Simulation summary

BEEF-vdW run on Mn₂IrRhCo₂Al₂ (P4̄m2, #115), neutral antisite Co on the Al sublattice, 32 atoms/cell finished: D(E) averaged from about 0.4 eV below to about 0.4 eV above EF = 0.649 states/eV per atom, spin polarization around the Fermi energy = 39.42 %, net spin magnetic moment per cell = 36.77 μB, largest atomic spin magnetic moment = 3.064 μB
r²SCAN run on Ca₄MgGa₃ (P4/mmm, #123), neutral Ga vacancy defect (site 2 of 3), 32 atoms/cell finished: D(E) averaged from about 0.4 eV below to about 0.4 eV above EF = 0.475 states/eV per atom
HSE12 run on alpha-tantalum finished: D(E) averaged from about 0.4 eV below to about 0.4 eV above EF = 0.988 states/eV per atom
r²SCAN run on Ni2AgCuAl4 (Pmm2) finished: D(E) averaged from about 0.4 eV below to about 0.4 eV above EF = 0.286 states/eV per atom
rev-vdW-DF2 run on LaAu₄Ag₂ (I4/mmm, #139), Pb-on-Ag substitution, 12.5% Pb doping finished: D(E) averaged from about 0.4 eV below to about 0.4 eV above EF = 0.434 states/eV per atom
PBEsol run on TaRuPd2 (P4/mmm) finished: D(E) averaged from about 0.4 eV below to about 0.4 eV above EF = 0.656 states/eV per atom
r²SCAN run on Sr₈ZnBi₅ (I4̄, #82), neutral Sr self-interstitial, 28 atoms/cell (remark: doubtful: a label or description may not fit the structure that was computed) finished: D(E) averaged from about 0.4 eV below to about 0.4 eV above EF = 0.342 states/eV per atom
r2SCAN+SOC run on Ru₆Pt (C2/m, #12), neutral Pt vacancy defect, 35 atoms/cell finished: D(E) averaged from about 0.4 eV below to about 0.4 eV above EF = 1.042 states/eV per atom
HSE06 run on ScFe₄Al₈ (I4/mmm, #139) finished: D(E) averaged from about 0.4 eV below to about 0.4 eV above EF = 0.336 states/eV per atom, spin polarization around the Fermi energy = -26.83 %, largest atomic spin magnetic moment = 2.488 μB; vs experiment: ordered moment = 1.19 μB (single crystal, for Fe, 8 K, single-crystal neutron diffraction)
SOGGA run on Zr₃Nb₃C₂N₄ (P4mm, #99), Pb-on-Nb substitution (site 1 of 3), substituted fraction x = 1/12 finished: D(E) averaged from about 0.4 eV below to about 0.4 eV above EF = 0.340 states/eV per atom
HSE06 run on PdSe2 (Pa-3), Mo substituting for Pd, 1 in 8 finished: D(E) averaged from about 0.4 eV below to about 0.4 eV above EF = 0.442 states/eV per atom
PBEsol run on InGa₂NAs₂ (Imm2, #44), Si-on-Ga substitution (next to 4 As), 10% Si doping finished: D(E) averaged from about 0.4 eV below to about 0.4 eV above EF = 0.132 states/eV per atom